{"compound": "Ta3BiN4O4", "space_group": "Cm", "method": "rSCAN", "theoretical minimum direct energy gap [eV]": 1.635}
{"compound": "Ga4SeS5", "system": "atomically thin sheet, on the lattice of Sc4SeS5", "method": "PBEsol0", "theoretical band gap [eV]": 3.72}
{"compound": "AlSn3", "space_group": "P4/mmm, no. 123", "method": "PET-OMAD-S (machine-learned potential)", "min. optical phonon freq. at Γ (imag. as negative) [cm⁻¹]": 44.71}
{"compound": "Zn3S2Te", "space_group": "I-4m2", "system": "-4.5% biaxial strain in the (001) plane", "method": "SevenNet-0 (machine-learned potential)", "cell volume per atom [A^3/atom]": 22.3}
{"compound": "eta2-CuAl", "space_group": "C2/m, no. 12", "observed": "volume 14.03 Å³/atom (diffraction)", "method": "PET-MAD-S 1.6 (machine-learned potential)", "cell volume per atom [A^3/atom]": 13.7}
{"compound": "Ga2InNAs2", "space_group": "P3m1, no. 156", "method": "r²SCAN", "C33 [GPa]": 170.1, "C44 [GPa]": 33.77, "ν (Hill average)": 0.409, "empirically predicted hardness HV [GPa]": 2.240}
{"compound": "Sn6Ti6Sc", "space_group": "P6/mmm, no. 191", "method": "SevenNet-0 (machine-learned potential)", "enthalpy of formation [eV atom⁻¹]": -0.46}
{"compound": "MoV2TaSe6", "space_group": "R3, no. 146", "method": "MS2", "remark": "doubtful", "magnetization M [μ_B/atom]": 0.30}
{"compound": "Ge7Si5", "space_group": "P3m1, no. 156", "method": "PET-OMat-S (machine-learned potential)", "polycrystalline shear modulus in the Voigt-Reuss-Hill approximation [GPa]": 51.25, "VRH Young's modulus [GPa]": 123.3, "C11 [GPa]": 145.4, "C12 [GPa]": 35.71, "C13 [GPa]": 26.92, "C33 [GPa]": 153.1}
{"compound": "LiZnPO4", "space_group": "I-4", "method": "GGA-PBEsol", "effective mass of electrons [m0]": 0.53}
{"compound": "GaBN2", "space_group": "P-62m", "system": "at 0.5 GPa", "method": "vdW-DF", "effective mass of electrons [m0]": 0.38}
{"compound": "Al2Ta", "space_group": "Cmmm, no. 65", "system": "on the lattice of TaZn2", "method": "GGA-PBEsol", "D(E) averaged from about 0.2 eV below to about 0.2 eV above EF [states/eV per atom]": 0.450}
{"compound": "AlGaN2", "space_group": "P3m1, no. 156", "observed": "Al0.5Ga0.5N (alloy, P63mc): electronic permittivity 4.4 (film, in the basal plane, infrared ellipsometry)", "method": "GGA-PBE", "min. optical phonon freq. at Γ (imag. as negative) [cm⁻¹]": 116.6, "average high-frequency dielectric constant": 5.170, "static refractive index n(0) averaged over directions": 2.274, "linear birefringence (e-ray index minus o-ray index)": 0.040}
{"compound": "NbTi2CN2", "space_group": "Amm2, no. 38", "system": "-0.5% biaxial strain in the (100) plane", "method": "GGA-PBEsol", "cell volume per atom [A^3/atom]": 9.8}
{"compound": "AlBi2FeO6", "space_group": "C2/m", "method": "r²SCAN", "magnetization M [μ_B/atom]": 0.25}
{"compound": "SnReSe4", "space_group": "P2/m", "method": "revTPSS", "D(E) averaged from about 0.2 eV below to about 0.2 eV above EF [states/eV per atom]": 0.535, "spin polarisation near the Fermi level [%]": 22.47, "max. atomic spin moment ms [Bohr magnetons]": 1.003}